1. SrPdTeO$_{6}$ in P312, No. 149: r²SCAN volume per atom 14.1 Å3/atom
2. Mg$_{5}$FeRh$_{6}$ in P4/mmm, No. 123: r²SCAN volume per atom 14.5 Å3/atom
3. TlThVTe$_{5}$ in Pmma, No. 51: r²SCAN volume per atom 33.4 Å3/atom
4. NdGeF in Cmcm, No. 63: r²SCAN volume per atom 18.7 Å3/atom
5. HfFe$_{4}$P$_{2}$ in P4$_{2}$/mnm, No. 136: r²SCAN volume per atom 12.7 Å3/atom
6. ordered Cd$_{0.5}$Zn$_{0.5}$GeP$_{2}$ in P2$_{1}$2$_{1}$2, No. 18: HSE06 volume per atom 21.3 Å3/atom
7. CsBa$_{2}$Bi$_{2}$O$_{7}$ in I4/mmm, No. 139: r²SCAN volume per atom 17.5 Å3/atom
8. antifluorite Be$_{2}$C: r²SCAN volume per atom 6.7 Å3/atom [measured: volume = 6.77 Å³/atom (diffraction)]